{"formula": "VNi", "sg": "P4/nmm", "case": "Ag-on-Ni substitution, 1/16 substitution", "xc": "r²SCAN", "lattice constant a [Å]": 2.961, "lattice constant c [Å]": 5.479, "mean distance from the doped site to its 14 nearest neighbours [Å]": 2.711, "change in volume per atom [%]": 1.832}
{"formula": "CsCdVCl6", "sg": "P312", "case": "neutral H interstitial defect, cell size N_atoms = 27", "xc": "B3PW91", "remark": "doubtful", "computed widest gap near the Fermi level [eV]": 2.104}
{"formula": "Ag2SnSTe2", "sg": "Cm", "xc": "GGA-PBEsol", "lattice constant a [Å]": 7.454, "lattice constant b [Å]": 13.24, "lattice constant c [Å]": 7.073}
{"formula": "Sc3CoIn", "sg": "P6_3/mmc", "xc": "PET-OMat-S (machine-learned potential)", "lowest optical phonon at the zone centre (negative if imaginary) [cm⁻¹]": 55.77}
{"formula": "γ-CuTi-type TiAg", "case": "W-on-Ti substitution, 1/16 substitution", "xc": "SCAN", "density of states within about 0.4 eV of the Fermi level [states/eV per atom]": 0.632}
{"formula": "Ta6RhPt5 (001)", "sg": "Immm", "case": "5.9 Å thin film", "xc": "GGA-PBEsol", "surface energy [J/m²]": 2.78}
{"formula": "Ti2VMo2", "sg": "R-3m", "xc": "GGA-PBEsol", "bulk modulus [GPa]": 184}
{"formula": "cubic BaMoO3", "case": "Na-on-Ba substitution, 7.14% Na substitution", "xc": "r²SCAN+SOC", "density of states within about 0.4 eV of the Fermi level [states/eV per atom]": 0.393}
{"formula": "HfZr3Se6Te2", "sg": "P3m1", "case": "Br-on-Se substitution (site 2 of 6), 1/18 substitution", "xc": "r²SCAN+D3(BJ)", "substitution energy [eV]": 0.09}
{"formula": "AgGaS2", "sg": "Pna21", "case": "(010) surface, 4.0 Å film", "xc": "HISS", "computed band gap [eV]": 3.98, "expt.": "AgGaS2 (Pna21): band gap = 2.7 eV (nanostructure, 295 K, optical absorption)"}
{"formula": "BaMg2O3 (100)", "sg": "Immm", "case": "8.9 Å thin film", "xc": "HISS", "electron affinity [eV]": 1.43}
{"formula": "ScCuSe2", "sg": "P3m1", "xc": "MACE-MPA-0 (machine-learned potential)", "elastic constant C44 [GPa]": 22.94, "Poisson's ratio (Hill average)": 0.317, "longitudinal speed of sound in a polycrystal [km/s]": 4.471, "transverse speed of sound in a polycrystal [km/s]": 2.314, "elastic Debye temperature [K]": 277.7}
{"formula": "Fe5Co", "sg": "P-3m1", "case": "(11-20) surface, 4.0 Å film", "xc": "PBEsol+SOC", "magnetic moment [μB per atom]": 2.49}
{"formula": "V6RhSi", "sg": "Pm-3", "case": "Ga substituting for Si, 1 in 4", "xc": "HSE", "density of states within about 0.4 eV of the Fermi level [states/eV per atom]": 0.719}
{"formula": "La2Cu3MnGe4", "sg": "C222", "case": "In-on-Ge substitution (site 1 of 3), 1/12 substitution", "xc": "r²SCAN", "remark": "doubtful", "net spin moment of the cell [μB]": 12.5}
{"formula": "VMo7", "sg": "R-3m", "case": "neutral V-on-Mo antisite (site 2 of 3), 32-atom cell, V-rich", "xc": "MACE-MPA-0 (machine-learned potential)", "formation energy [eV]": -0.37}
{"formula": "4H-ZnS", "sg": "P63mc", "case": "Be substituting for Zn (site 1 of 2), 1 in 16", "xc": "HSE", "lattice constant a [Å]": 3.810, "lattice constant c [Å]": 12.46, "mean distance from the doped site to its 4 nearest neighbours [Å]": 2.171, "change in volume per atom [%]": -1.947}
{"formula": "Hf3Si2", "sg": "P4/mbm", "case": "Be-on-Si substitution, 1/12 substitution", "xc": "GGA-PBEsol", "density of states within about 0.4 eV of the Fermi level [states/eV per atom]": 0.674}
{"formula": "Ti2NiP (100)", "sg": "P2_1/m", "case": "9.1 Å thin film", "xc": "GGA-PBEsol", "work function [eV]": 4.33}
{"formula": "rhombohedral sodium azide (11-20)", "case": "10.9 Å thin film", "xc": "r²SCAN+rVV10", "ionization energy [eV]": 5.47}
{"formula": "FePd9Ag2", "sg": "P4/mmm", "case": "neutral Pd vacancy defect (site 2 of 4), supercell size: 24 atoms, reference: pure elements", "xc": "optPBE-vdW", "remark": "doubtful: it includes the strain energy of another functional's geometry", "formation energy [eV]": 0.88}
{"formula": "TlSbO4", "sg": "Cmmm", "case": "(100) surface, 6.9 Å film", "xc": "GGA-PBEsol", "work function [eV]": 7.31}
{"formula": "Cd2Zn2SeTe3", "sg": "Pm", "case": "neutral Cd-on-Zn antisite defect (next to 1 Se and 3 Te), cell size N_atoms = 32", "xc": "r²SCANh", "computed widest gap near the Fermi level [eV]": 1.791, "computed gap between filled and empty levels [eV]": 1.791}
{"formula": "PbFCl-type BaFI (100)", "case": "6.9 Å thin film", "xc": "BLYP", "ionization energy [eV]": 4.56}